PBE0@PBE predicts that Mg2CdPAs (space group P3m1) (-1.2% biaxial strain in the (0001) plane) has a computed band gap of 1.75 eV.
PBEsol gives osmium (space group P63/mmc) (+1.5% isotropic strain within the (0001) plane) a strain normal to the (0001) plane of -0.841 %.
PBEsol predicts that aluminum (space group Fm-3m) (+1% [111] uniaxial strain) has a density of states within about 0.2 eV of the Fermi level of 0.393 states/eV per atom, a mean Fermi velocity of 15.02 10⁵ m/s, an energy relative to the unstrained cell of 0.085 meV/atom and a uniaxial stress, positive in tension of 0.730 GPa.
PBE gives ordered ZnSe0.5Te0.5 (space group P3m1) (+3% [0001] uniaxial strain) (remark: without LO-TO splitting) a highest zone-center phonon of 184 cm-1.
As measured, unstrained FeCO3 (R-3c) has a volume of 9.76 Å³/atom (diffraction). PBEsol predicts that siderite (iron carbonate) (-0.8% isotropic strain within the (0001) plane) has a volume of 9.3 Å³/atom.
PBE gives CoPtSi2 (space group Pmm2) (remark: doubtful) a density of states within about 0.2 eV of the Fermi level of 0.496 states/eV per atom.
PBE predicts that MnFe2Au (space group Pmm2) (remark: not the ground state) has a magnetic moment of 2.20 μB/atom.
PET-OMAD-S (machine-learned potential) gives ZrGeSi2O8 (space group C2/m) (+2.4% biaxial strain in the (001) plane, other dimensions held) an energy relative to the unstrained cell of 19.10 meV/atom and a mean in-plane stress, positive in tension of 12.88 GPa.
PBE+D3(BJ) predicts that Bi4Te2Se (space group R-3m) (-0.8% uniaxial strain along [1-100]) (remark: doubtful: the gap is so narrow that the bands may be crossed or inverted) has a computed band gap of 0.06 eV.
RPBE gives YPdAlO4 (space group I4mm) (remark: doubtful: it includes the strain energy of another functional's geometry) a formation energy of -1.95 eV/atom.
PBE predicts that Ga2NP (space group P3m1) (-1.2% biaxial strain in the (0001) plane) has a density of states within about 0.2 eV of the Fermi level of 0.083 states/eV per atom.
PBEsol gives HfSnSi2O8 (space group I-4m2) (+2% biaxial strain in the (110) plane) a volume of 10.9 Å³/atom.